rhombohedral perovskite mercury titanate (#161) by r2SCANh -> calculated E_gap 2.6 eV
IrS3Sc (#2) by r²SCAN -> heat of formation -1.3 eV/atom
B2Ba2F14Si (#1), gap: HSE06, wavelength: 258, thickness: 500 by r²SCAN -> calculated Kane energy at the minimum direct band gap 0.00 eV
As4LaNaOsRu3 (#3) by r²SCAN -> volume per atom 19 Å^3/atom
Mn2RhTi (#216) by r²SCAN -> calculated E_gap 0.0 eV
F5FeMn (#15), double counting: following, kelvin: 600 by PBEsol+DMFT at 600 K, paramagnetic -> DMFT spectral gap in the paramagnetic state 6.5 eV, largest long-time local moment (z component, paramagnetic DMFT) 4.90 Bohr magnetons, maximum instantaneous local moment along a single axis (DMFT) 4.91 Bohr magnetons
CuPdO2 (I4122) by r2SCAN+U -> magnetization M 0.0 Bohr magnetons per atom
CGa8 (#12) by r²SCAN -> volume per atom 18 Å^3/atom
AlLaSr (#139) by r²SCAN -> mass density 3.87 g/cm³, decomposition energy (negative if stable) 176 meV/atom, cohesive energy per atom 3.24 eV/atom, Fermi-level density of states 1.17 per eV per atom
Ni2Sb2Se5 (#8) by r2SCAN+rVV10 -> calculated smallest valence-to-conduction band separation at the same k-point 0.35 eV
FeMn2NbZnZr (#12) by r²SCAN -> heat of formation -0.1 eV/atom
Ag3Co3Y (#129) by r²SCAN -> volume per atom 16 Å^3/atom
Ge3Mn5 (#55) by r²SCAN -> magnetization M 0.0 Bohr magnetons per atom [lab value: Ge3Mn5 (P63/mcm): net moment 1.62 μB/atom (on a bulk sample)]
Mo3N4 (#58) by r²SCAN -> site magnetic moment (max.) 0.78 Bohr magnetons, saturation magnetisation μ_0M_s 0.00 T, spin polarization ratio at the Fermi energy (absolute value) 0.00 %, energy by which FM order is favored over the best competing order -111 meV per magnetic atom
Sr4ZnO5 (Pmc21), no spin by r²SCAN -> calculated smallest valence-to-conduction band separation at the same k-point 3.25 eV
Co3ZrO5 (Pc) by r2SCAN+U -> heat of formation -2.1 eV/atom
BiFr5H2 (#65) by r2SCAN+rVV10 -> heat of formation -0.3 eV/atom
HgAuBr3 (Cm) by r2SCAN+rVV10 -> magnetization M 0.0 Bohr magnetons per atom
SeTe2V3 (#57) by r2SCAN+rVV10 -> volume per atom 21 Å^3/atom
HfN4Zn4 (#62) by r²SCAN -> heat of formation -0.5 eV/atom
GeSe3 (#12) by r2SCAN+rVV10 -> site magnetic moment (max.) 0.38 Bohr magnetons, saturation magnetisation μ_0M_s 0.00 T, energy by which FM order is favored over the best competing order -4 meV per magnetic atom
PdScTe3 (#99) by r2SCAN+rVV10 -> magnetization M 0.0 Bohr magnetons per atom
Mn3MoO6 (#146) by r²SCAN -> mass density 5.36 g/cm³, cohesive energy per atom 5.28 eV/atom
B2Cu3Si3 (#2) by r²SCAN -> heat of formation 0.0 eV/atom
CdHf2O5 (#63) by r²SCAN -> shear modulus 53 GPa, Young modulus 143 GPa
MgMn2O2P2Sr2 (#139) by the RPA on the spins' coupling (on r2SCAN+U's orbitals) -> RPA ferromagnetic stabilization energy -481 meV per magnetic atom
aluminum phosphate (AlPO4) (#160) by r²SCAN -> heat of formation -2.6 eV/atom [lab value: AlPO4 (phase not stated): formation enthalpy -1733.8 kJ/mol, or -2.9949 eV/atom (single crystal, 298 K)]
yttrium nickelate (YNiO3) (#1) by r²SCAN -> heat of formation -2.4 eV/atom
F4GaH (#11) by r2SCAN+rVV10 -> mass density 3.64 g/cm³, decomposition energy (negative if stable) 48 meV/atom, cohesive energy per atom 3.96 eV/atom
MgNbO3 (#161), double counting: following, bands: pbesol, kelvin: 600 by PBEsol+DMFT at 600 K with no U on the anions, paramagnetic -> DMFT spectral gap in the paramagnetic state 0.0 eV, DMFT mass enhancement 1.44, DMFT Sommerfeld coefficient C_el/T per formula unit 15.8 mJ/(mol K²), largest long-time local moment (z component, paramagnetic DMFT) 0.45 Bohr magnetons, maximum instantaneous local moment along a single axis (DMFT) 1.58 Bohr magnetons
BMnV (#63) by r²SCAN -> bulk elastic modulus 159 GPa
GeS4 (#43) by r2SCAN+rVV10 -> heat of formation -0.2 eV/atom